Crystal & Symmetry & Case & Functional & Remark & Result & observed \\
\hline
W2Mo2Ni & P1 & +1.5% biaxial strain in the (001) plane & EAM (force field) & - & strain energy 8.565 meV per atom; average in-plane normal stress (+ tensile, − compressive) 5.989 GPa & - \\
monoclinic Y3Co2Sn3 & C2/m & - & MACE-MPA-0 (machine-learned potential) & - & cell volume per atom 22.4 A^3/atom & - \\
TiW2S2Se4 & P3m1 & - & HSE06+D3(BJ) & - & average DOS within approximately ±0.2 eV of the Fermi level 0.147 states/eV per atom & - \\
orthorhombic ordered Hg0.75Zn0.25S0.5Se0.5 & Cmm2 & -3% uniaxial strain along [100] & mBEEF & - & cell volume per atom 25.7 A^3/atom & - \\
trigonal Cd2ZnSe2Te & P3m1 & - & WC & - & conduction-band effective mass 0.06 m₀ & - \\
orthorhombic Y2S3 & Fddd & -1% biaxial strain in the (001) plane & r2SCAN & - & cell volume per atom 25.7 A^3/atom & unstrained Y2S3 (P21/m): volume 23.57 Å³/atom (293 K, diffraction) \\
rhombohedral Cu3O2 & R-3m & - & r2SCAN & - & net magnetic moment μ 0.19 Bohr magnetons per atom & - \\
rhombohedral Y5Ti3N8 & R-3m & -1.6% uniaxial strain along [1-100] & PET-OMat-S (machine-learned potential) & - & strain energy 3.136 meV per atom; longitudinal stress in uniaxial tension (+) or compression (−) -4.996 GPa & - \\
rhombohedral TiB3 & R-3m & - & MS2 & - & theoretical Eg 0.00 eV & - \\
monoclinic Mg3Hg3Se5Te & C2/m & - & PBEsol & - & average DOS within approximately ±0.4 eV of the Fermi level 0.249 states/eV per atom & - \\
hexagonal ordered Si0.5Sn0.5 & P63mc & - & PET-OMAD-S (machine-learned potential) & without LO-TO splitting & top zone-centre optical mode 337 1/cm & - \\
hexagonal Zr4NiGaN2 & P-6m2 & -0.75% biaxial strain in the (0001) plane & SOGGA & - & cell volume per atom 14.9 A^3/atom & - \\